Computed values

1. ZnS (space group Cm): GGA-PBEsol cell volume per atom 19.2 Å3/atom [experiment: ZnS (16-layer polytype, P63mc): volume 19.78 Å³/atom (diffraction)]
2. hafnium zirconium titanium selenide (HfZrTi2Se8) (space group C2/m): rVV10 cell volume per atom 24.2 Å3/atom
3. zirconium zinc nitride (Zr2ZnN) (space group R-3m): PET-OMat-S (machine-learned potential) cell volume per atom 16.3 Å3/atom
4. intermetallic Zr4Ru (space group P-1): GGA-PBEsol cell volume per atom 19.9 Å3/atom
5. Ba3Al2SnO9 (space group P-3m1): r²SCAN cell volume per atom 12.7 Å3/atom
6. intermetallic Mg3Ir2RhIn3 (space group P-62m): GGA-PBEsol cell volume per atom 17.5 Å3/atom
7. δ-tungsten mononitride (space group P-6m2): GGA-PBEsol cell volume per atom 10.1 Å3/atom [experiment: volume 10.23 Å³/atom (diffraction)]
8. cesium palladium selenide (Cs2PdSe2) (space group Immm): r²SCAN cell volume per atom 32.7 Å3/atom
9. BaSrNi4Zn6 (space group Amm2): r²SCAN cell volume per atom 17.4 Å3/atom
10. intermetallic MgScPd5Pt (space group I212121): GGA-PBEsol cell volume per atom 15.1 Å3/atom
11. KOsF6 (potassium hexafluoroosmate(V)) (space group R-3): SevenNet-l3i5 (machine-learned potential) cell volume per atom 15.9 Å3/atom [experiment: volume 15.14 Å³/atom (diffraction)]
12. lanthanum oxide (LaO2) (space group C2/m): r²SCAN cell volume per atom 15.5 Å3/atom
13. Ba4Se3Te (space group Pmmm): GGA-PBEsol cell volume per atom 37.0 Å3/atom
14. intermetallic TaNb3Ru5Co (space group Cm): GGA-PBEsol cell volume per atom 14.8 Å3/atom
15. 1T-palladium diselenide: rVV10 cell volume per atom 21.0 Å3/atom [experiment: PdSe2 (Pbca): volume 21.20 Å³/atom (diffraction)]
16. intermetallic Y3Au5 (space group P-62m): PET-OMAD-S (machine-learned potential) cell volume per atom 21.4 Å3/atom
17. CsVS3 (space group P-1): r²SCAN (remark: doubtful) cell volume per atom 28.6 Å3/atom
18. cadmium tin telluride (CdSn4Te5) (space group I4/m): PET-MAD-S 1.6 (machine-learned potential) cell volume per atom 31.6 Å3/atom
19. AgGaP2Se6 (space group C2): MACE-MPA-0+D3(BJ) (machine-learned potential) cell volume per atom 23.5 Å3/atom [experiment: AgGaP2Se6 (P-31c): volume 23.44 Å³/atom (diffraction)]
20. K2MgSnTe4 (space group I-42m): r²SCAN cell volume per atom 34.9 Å3/atom
21. cesium lead antimonide (CsPbSb) (space group Cmc21): r²SCAN cell volume per atom 43.9 Å3/atom
22. wurtzite cadmium(II) telluride (space group P63mc): r²SCAN cell volume per atom 35.3 Å3/atom [experiment: CdTe (F-43m): volume 34.01 Å³/atom (diffraction)]
23. barium bismuth oxide (Ba5Bi2O2) (space group C2/m): MACE-MPA-0 (machine-learned potential) cell volume per atom 36.4 Å3/atom
24. BaMnPF (space group P4/nmm): GGA-PBEsol cell volume per atom 18.2 Å3/atom [experiment: volume 20.75 Å³/atom (293 K, diffraction)]